Ba2MnS3 (Pnma): calculated and measured properties

Curie-Weiss temperature. In the lab it is -210 K (K2AgI3 type, Curie-Weiss fit above 300 K, magnetic susceptibility). Calculations give -210 K with DFT (r2SCAN).

Volume. In the lab it is 26.93 Å³/atom (diffraction), 27.35 Å³/atom (25 K, diffraction) and 27.66 Å³/atom (293 K, diffraction). Calculations give 26.85 Å³/atom with r2SCAN+rVV10 and 27.34 Å³/atom with DFT (r2SCAN).